Calculated properties

formula	symmetry	case	method	remark	result	experimental value
Se8 Sn2 W1 Zr1	C2/m, no. 12	-	PET-MAD-S 1.6 (machine-learned potential)	-	heat of formation -0.7 eV per atom	-
SrAu3	R-3m	-	LDA	doubtful: it includes the strain energy of another functional's geometry	heat of formation -0.5 eV per atom	-
Ca1 Mg1 Se2	R-3m, no. 166	-	WC	-	reciprocal of the direction-averaged inverse hole effective mass 0.387 m0	-
Pd1 Pt1 S1 Te3	Cm, no. 8	-	rVV10	-	volume per atom 24 Å^3/atom	-
Ag2 Pd1	P-3m1, no. 164	with the lattice vectors of PdZn2	HSE06	-	DOS within ~0.2 eV of E_F 0.231 states/eV per atom; average Fermi velocity 12.22 10⁵ m/s	-
Al2 Bi1 La1 O6	R3, no. 146	-	HSE06	-	cell parameter a 5.360 Å; c 13.13 Å; mass per unit volume 7.592 g/cc; average nearest-neighbor distance 1.992 Å	-
Ni1 Pd1 Sn4	P4/mmm, no. 123	at 6 GPa	r2SCAN	-	cell parameter a 4.391 Å; c 6.294 Å; mass per unit volume 8.757 g/cc; average nearest-neighbor distance 2.679 Å; minimum distance from Ni to its nearest neighbors 2.668 Å; longest Ni–X distance (X = first-shell neighbor) 2.668 Å	-
chalcopyrite CdSiP2	-	+1.2% uniaxial deformation along [110]	RS-DDH	-	calculated band-gap energy 1.9 eV	CdSiP2 (chalcopyrite, I-42d): band gap 2.21 eV (300 K, pseudodirect, undoped)
Cs1 H1 S1	P2_1/m, no. 11	with the lattice vectors of CsHSe	PBEsol	-	softest optical mode frequency at q = 0 (negative if unstable) 26.85 cm^-1; average electronic part of the relative permittivity 2.817; long-wavelength index of refraction (isotropic average) 1.679	-
Cd2 S3 Se1 Sn2	Cm, no. 8	-	HSE06	-	calculated smallest valence-to-conduction band gap at the same k-point 2.078 eV; reciprocal of the direction-averaged inverse hole effective mass 0.792 m0	-
NiAs-type NbS	-	biaxially strained by +1.5% in the (10-10) plane	vdW-DF3-opt1	-	DOS within ~0.2 eV of E_F 0.690 states/eV per atom; average Fermi velocity 5.033 10⁵ m/s; elastic strain energy 5.940 meV/atom; mean in-plane stress (negative in compression) 4.329 GPa	-
K2 Li1 Na1 S1 Se1	Pmm2, no. 25	-	r2SCAN	-	effective mass of electrons 0.31 m0	-
ZrS2	R-3m	-	r2SCAN+D3(BJ)	-	volume per atom 23 Å^3/atom	-
Al3 Co2 Ni1	C2/m, no. 12	-	rVV10	doubtful: it includes the strain energy of another functional's geometry	heat of formation -0.4 eV per atom	-
Sn4AsI5	C2/m	-	HSE06	without LO-TO splitting	top zone-centre optical mode 151 cm^-1	-
Al1 Fe1 Ir1 Ta1	F-43m, no. 216	-	PET-OMat-S (machine-learned potential)	-	volume per atom 14 Å^3/atom	-
As2 Au1 Ti6	P-62m, no. 189	-	HSE06	-	calculated band-gap energy 0.0 eV	-
F1 Ir1 Se1	R3m, no. 160	-	HSE06+D3	-	calculated band-gap energy 2.3 eV	-
InAlN2	R-3m	+1.2% biaxial strain in the (0001) plane	PET-OMAD-S+D3(BJ) (machine-learned potential)	-	lattice thermal conductivity (κ_xx + κ_yy + κ_zz)/3 at 300 K 11.01 W/(m·K); basal-plane (⊥ c) lattice thermal conductivity at T = 300 K 10.63 W/(m·K); lattice contribution to the c-axis thermal conductivity at 300 K 11.75 W/(m·K); directionally averaged lattice thermal conductivity at 300 K without isotope scattering 11.02 W/(m·K)	-
Cu2 Hg1 S2 Se2 Sn1	Fmm2, no. 42	-	PET-OMAD-S (machine-learned potential)	-	G_VRH 20.46 GPa; VRH-averaged elastic modulus E 55.53 GPa; ν_VRH 0.357; speed of sound (longitudinal, polycrystalline) 3.855 km/s; polycrystalline shear wave velocity 1.817 km/s; elastic Debye temperature θ_D 216.0 K	-
Cu4 Pt1 Ta1	F-43m, no. 216	-	PBEsol	-	ν_VRH 0.305; speed of sound (longitudinal, polycrystalline) 5.075 km/s; polycrystalline shear wave velocity 2.687 km/s; elastic Debye temperature θ_D 384.1 K	-
Nb1 Sn1 Zn6	P4/mmm, no. 123	-	HSE06	-	calculated band-gap energy 0.0 eV	-
Mo1 P1	Pnma, no. 62	-	PET-OMAD-S (machine-learned potential)	without LO-TO splitting	top zone-centre optical mode 418 cm^-1	Mo1 P1 (P-6m2): highest zone-centre phonon 409 cm⁻¹ (single crystal, Raman at room temperature)
LiAlSe2	P-4m2	-	r2SCAN50	-	calculated band-gap energy 6.0 eV	LiAlSe2 (Pna21): band gap 3.6 eV (powder, optical band gap)
As1 Sb1 Sr1	P3m1, no. 156	-	HSEsol	-	DOS within ~0.2 eV of E_F 0.203 states/eV per atom	-
ZrRhNiCu	Pmmm	-	SG4	-	softest optical mode frequency at q = 0 (negative if unstable) 157.2 cm^-1	-
Al3 As6 Ga2 In1	P3m1, no. 156	biaxially strained by +3% in the (0001) plane	GFN1-xTB (tight binding)	-	volume per atom 24 Å^3/atom	-
Ge3 Sn1 Te4	P3m1, no. 156	-	HSE06	doubtful: it includes the strain energy of another functional's geometry	heat of formation 0.0 eV per atom	-
Mo1 Nb1 Te4	P-6m2, no. 187	-	LDA	-	heat of formation -0.4 eV per atom	-
Mo1 N1 Zr1	P4/nmm, no. 129	at 8 GPa	MN15-L	-	DOS within ~0.2 eV of E_F 0.385 states/eV per atom	-
Cu1 Ta5	Cmmm, no. 65	-	rev-vdW-DF2	-	DOS within ~0.2 eV of E_F 0.749 states/eV per atom	-
Al1 In1 O6 Sc2	P2_1/c, no. 14	-	PBEsol	doubtful	reciprocal of the direction-averaged inverse hole effective mass 2.324 m0	-